Computed values

According to rigid-ion Morse (force field), ordered Sn₀.₅Si₀.₅O₂ (Cmmm) has an average volume per atom of 10.1 Å^3/atom. According to GFN1-xTB (tight binding), Si4GeSn3 (R3m) (-0.8% biaxial strain in the (0001) plane) has an average volume per atom of 25.7 Å^3/atom. According to r²SCAN, In₂Al₂AsSb₃ (Pmm2) (biaxial ε∥ = +1.6%, (100) plane) has an average volume per atom of 31.1 Å^3/atom. At the r²SCAN level, In₂GaAlSb₄ (R3m) (uniaxial strain ε = -1.5% along [11-20]) shows an average volume per atom of 31.9 Å^3/atom. At the GFN1-xTB (tight binding) level, 4H-Ge (P63/mmc) (started as P63/mmc) shows an average volume per atom of 24.4 Å^3/atom. Experiment gives Ge (Fd-3m) a volume of 22.64 Å³/atom (298 K, diffraction). At the GGA-PBEsol level, ZrNbN2 (P4/mmm) (-1% uniaxial strain along [001]) shows an average volume per atom of 11.1 Å^3/atom. At the GGA-PBE level, WMo2Si6 (C222) shows an average volume per atom of 13.6 Å^3/atom. At the GGA-PBE level, RuCo₂PdSi₈ (P4/mmm) shows an average volume per atom of 14.2 Å^3/atom.